Calculated properties

Q: What does LDA give for GeZnSSe (space group P-6m2) (at 3 GPa)?
A: The volume per atom is 22 Å³ per atom.

Task: estimate the Stillinger-Weber (force field) result for ordered Hg0.5Zn0.5Te (space group P-4m2).
Answer: volume per atom 31 Å³ per atom

Measurements on unstrained LaCoO3 (Pm-3m) find a volume of 11.15 Å³/atom (diffraction).
Q: What does PBEsol give for lanthanum cobaltate (space group Imma) (biaxially strained by -4.5% in the (010) plane)?
A: The volume per atom is 11 Å³ per atom.

Q: What does PBEsol give for PdNi3Ge4 (space group Pm)?
A: The volume per atom is 14 Å³ per atom.

Task: estimate the PET-OMat-S (machine-learned potential) result for Cs2KYCl6 (space group Fm-3m).
Answer: volume per atom 36 Å³ per atom

Q: What does PBE give for ordered ZnS0.5Se0.5 (space group F-43m)?
A: The volume per atom is 22 Å³ per atom.

Task: estimate the CHGNet 0.3.0+D3(BJ) (machine-learned potential) result for cubic perovskite CsCdF3 (space group Pm-3m).
Answer: volume per atom 19 Å³ per atom

Task: estimate the vdW-DF2 result for Zn3GeO4 (space group R3m) (biaxially strained by +1% in the (0001) plane).
Answer: volume per atom 14 Å³ per atom

Measurements on Cu2TlS2 (I4/mmm) find a volume of 19.09 Å³/atom (diffraction).
Task: estimate the PBEsol result for Cu2TlS2 (space group I4/mmm).
Answer: volume per atom 18 Å³ per atom

Experiment gives Ba2LaAg5S6 (C2/m) a volume of 23.47 Å³/atom (diffraction).
Q: What does MACE-MPA-0 (machine-learned potential) give for Ba2LaAg5S6 (space group C2/m)?
A: The volume per atom is 25 Å³ per atom.

Task: estimate the PBE result for ordered Ga0.5Al0.5Sb (space group R3m).
Answer: volume per atom 30 Å³ per atom

In experiments on CeO2 (Fm-3m), the volume is 13.20 Å³/atom (diffraction).
Q: What does PBE give for ceria (ceric oxide) (space group Fm-3m)?
A: The volume per atom is 14 Å³ per atom.